Compound  Space group  Case  experimental value  Functional  Remark  Result
tetragonal ordered TiIn0.5Al0.5  No. 123  -  -  r2SCAN+SOC  -  V/N 17.5 Å³/atom
tetragonal BeNi2Si  No. 123  -  -  DFT (r2SCAN)  -  E_f -0.43 eV/atom
In2O3  C2/m  +3% biaxial strain in the (001) plane  unstrained In2O3 (cubic, Ia-3): electron mass 0.3 m_e  DFT (r2SCAN)  -  electron effective mass m* 0.17 m0
rhombohedral Pd3Si4  No. 166  +2.4% biaxial strain in the (0001) plane  -  DFT (LDA)  -  electronic density of states near the Fermi level (within about 0.2 eV) 0.333 states/eV per atom
trigonal CrTiSiC3  No. 156  -  -  PET-OMat-S (machine-learned potential)  -  bulk modulus B 167 GPa
rhombohedral HgMg4Se2Te3  No. 160  -  -  hybrid DFT (HSE06)  -  E_f -0.99 eV/atom
trigonal Zr3PtS6Se2  No. 156  -1.5% biaxial strain in the (0001) plane  -  HSE06+D3  -  computed direct band gap 1.822 eV; strain-induced change in total energy 5.726 meV atom⁻¹; average in-plane stress (tensile positive) -2.637 GPa
monoclinic CdHfSiO5  No. 15  -  -  DFT-PBEsol  -  electron effective mass m* 0.41 m0
C8H7BrO2  P-1  -  -  HSE06+D3(BJ)  -  computed energy band gap 3.38 eV
rhombohedral Zr2IrCo  No. 166  -  -  hybrid DFT (HSE06)  -  E_f -0.82 eV/atom
rhombohedral Ti7Mo6  No. 166  -0.75% biaxial strain in the (0001) plane  -  OFR2  -  electronic density of states near the Fermi level (within about 0.4 eV) 1.069 states/eV per atom
TaTiCo6  Pmm2  -  -  DFT-PBEsol  -  V/N 11.5 Å³/atom
TlGeBiI6  P312  -  -  MS0  -  computed direct band gap 2.066 eV
tetragonal ordered Cs1.5Rb0.5O  No. 115  -  -  B3PW91  -  V/N 30.4 Å³/atom
orthorhombic CsAuHgTe2  No. 67  -  -  hybrid DFT (HSE06)  -  computed energy band gap 1.46 eV
Os4FeGa5  P4/mmm  -  -  DFT-PBEsol  -  net magnetization 0.10 μB per atom
hexagonal Sc2GeTe  No. 194  -  -  DFT (LDA)  -  electronic density of states near the Fermi level (within about 0.4 eV) 0.293 states/eV per atom
Ca8Cu  Fm-3m  -  -  hybrid DFT (HSE06)  doubtful  electronic density of states near the Fermi level (within about 0.2 eV) 0.914 states/eV per atom
IrIn2BiO8  Cmmm  -1.6% biaxial strain in the (001) plane  -  DFT (r2SCAN)  -  net magnetization 0.17 μB per atom
C10H8I2N2Ni  C2/c  on the lattice of C10H8I2N2Pt  -  DFT-PBEsol  doubtful  hole conductivity effective mass (directional harmonic mean) 5.915 m0
orthorhombic MnFePtNi  No. 47  at 4.5 GPa  -  TPSS  -  net magnetization 0.00 μB per atom
MgBi2O6  P42/mnm  -1% biaxial strain in the (001) plane  MgBi2O6 (P42/mnm): optical gap 1.8 eV (at an unstated temperature, on a degenerate n-type polycrystal)  r2SCANh  -  computed energy band gap 0.84 eV
monoclinic In8Al2P8BiSb  No. 6  -  -  HSE12  -  computed energy band gap 0.81 eV
monoclinic TaPt3Se8  No. 12  -0.8% uniaxial strain along [001]  -  DFT (LDA)  -  electronic density of states near the Fermi level (within about 0.4 eV) 0.303 states/eV per atom
cubic ScMnPt4  No. 216  -  -  r2SCAN+rVV10  -  net magnetization 0.77 μB per atom
orthorhombic ZrPt6Ag  No. 38  -  -  DFT-PBEsol  -  V/N 15.6 Å³/atom
KAu3S2  R-3m  -  -  MACE-MPA-0 (machine-learned potential)  -  single-crystal elastic constant C44 8.68 GPa; ν (Hill average) 0.384; v_L (polycrystal) 2.722 km s⁻¹; isotropic aggregate V_S 1.180 km s⁻¹; Debye temperature (elastic) 140.1 K
monoclinic Mg3ZnSe3Te  No. 6  -  -  evGW@r2SCAN  -  computed energy band gap 3.82 eV
monoclinic Mo2Cr2C3  No. 12  on the lattice of Ti2Cr2C3  -  OFR2  -  electronic density of states near the Fermi level (within about 0.2 eV) 0.678 states/eV per atom
monoclinic Sr2Nb2O7  No. 12  -  -  DFT-PBEsol  doubtful  hole conductivity effective mass (directional harmonic mean) 1.762 m0
Bi2O2Te  I4/mmm  +1.5% shear strain between [100] and [001]  -  DFT (r2SCAN)  -  strain-induced change in total energy 0.337 meV atom⁻¹; τ 0.359 GPa
rhombohedral Pd3Pt2Fe3  No. 166  -  -  hybrid DFT (HSE06)  not the ground state  net magnetization 1.45 μB per atom